1. AsP (P3m1), sheet, 2 layers: v2-sregTM (remark: doubtful) ionization potential 5.87 eV
2. Sr$_{3}$MoO$_{6}$ (R$\bar{3}$), La$_{\mathrm{Sr}}$, 1 in 12: r2SCAN+D3(BJ)-ATM net spin moment of the cell 1 μB, largest spin moment on one atom 0.542 μB
3. ordered Mg$_{0.5}$Zn$_{0.5}$SiSbAs (C2): r2SCAN bulk modulus 59 GPa
4. (10$\bar{1}$0)-oriented Sr$_{2}$Cu$_{3}$Al$_{6}$ surface (P$\bar{6}$2m), 13.4 Å film: r2SCAN density of states within about 0.2 eV of the Fermi level 0.337 states/eV per atom
5. YGaGe (P3m1): PBEsol elastic constant C33 83.51 GPa, elastic constant C44 64.16 GPa, Poisson's ratio (Hill average) 0.249, longitudinal speed of sound in a polycrystal 4.688 km/s, transverse speed of sound in a polycrystal 2.709 km/s, elastic Debye temperature 328.4 K
6. (10$\bar{1}$0)-oriented Mg$_{2}$NiSi surface (P6$_{3}$/mmc), 7.1 Å film: v2-sregTM density of states within about 0.4 eV of the Fermi level 0.447 states/eV per atom
7. MoRu$_{4}$Al$_{3}$ (P4/mmm), neutral V$_{\mathrm{Al}}$ (site 2 of 3), 32-atom cell: mTASK density of states within about 0.4 eV of the Fermi level 0.481 states/eV per atom
8. Rb$_{2}$AgTaS$_{4}$ (P$\bar{1}$), Se$_{\mathrm{S}}$, 1 in 16: DD-r2SCANH calculated widest gap near the Fermi level 4.585 eV, calculated gap between filled and empty levels 4.585 eV
9. NbMn2 (P63/mmc), neutral Mn vacancy (site 2 of 2), 36-atom cell: r2SCAN density of states within about 0.4 eV of the Fermi level 1.291 states/eV per atom
10. AgAlTe2 (I-42d): HSE06 volume 30.8 Å³/atom [measured: volume = 29.31 Å³/atom (diffraction)]
11. LiRuBi$_{2}$O$_{6}$ (R3), neutral V$_{\mathrm{Bi}}$ (site 1 of 2), 30-atom cell, from the pure elements: PET-OMat-S+D3(BJ) (machine-learned potential) (remark: not the ground state) formation energy 4.31 eV
12. Hf6CuGa2 (P-62m), neutral Ga vacancy, 27-atom cell, from the pure elements: HSE06 (remark: doubtful: it includes the strain energy of another functional's geometry) formation energy 3.34 eV
13. Ba$_{4}$Pt$_{4}$In$_{2}$SnPbGe$_{8}$ (I4mm): BEEF-vdW (remark: doubtful: it includes the strain energy of another functional's geometry) formation energy -0.55 eV/atom
14. CoSi$_{4}$ (I4/mmm), Pd$_{\mathrm{Co}}$, 1 in 5: HSE06 density of states within about 0.4 eV of the Fermi level 0.197 states/eV per atom
15. (100)-oriented SrCuSF surface (P4/nmm), 13.6 Å film: HSE06 calculated band gap 2.66 eV [measured: bulk SrCuSF (P4/nmm): band gap = 3.1 eV]
16. AuZn (P213): WC density of states within about 0.4 eV of the Fermi level 0.237 states/eV per atom
17. Hf$_{2}$Ga$_{2}$Al (Fdd2), neutral Al$_{\mathrm{Hf}}$, 30-atom cell, from the pure elements: PBEsol formation energy 2.11 eV
18. Heusler MnCo$_{2}$Ge, Pt$_{\mathrm{Mn}}$, 1 in 8: r2SCAN substitution energy 1.13 eV
19. C14 YbOs$_{2}$, neutral V$_{\mathrm{Os}}$ (12-fold site), 36-atom cell, Yb-rich: MACE-MPA-0 (machine-learned potential) formation energy 1.14 eV
20. LaSnSe (I4/mmm), neutral Sn interstitial, 30-atom cell, from the pure elements: r2SCAN (remark: doubtful) formation energy 0.38 eV
21. Ta$_{10}$Ge$_{7}$ (P$\bar{3}$1m): LDA density of states within about 0.4 eV of the Fermi level 0.476 states/eV per atom
22. FrMnF3 (Pm-3m), neutral F vacancy, 30-atom cell: PBEsol calculated widest gap near the Fermi level 1.077 eV, calculated gap between filled and empty levels 0.281 eV
23. B1 PuSe: PBEsol+SOC magnetic moment 2.54 μB/atom
24. BaPb$_{2}$C$_{2}$O$_{6}$F$_{2}$ (R$\bar{3}$m), ultrathin sheet, 3 layers: rVV10 cleavage energy 0.57 J/m2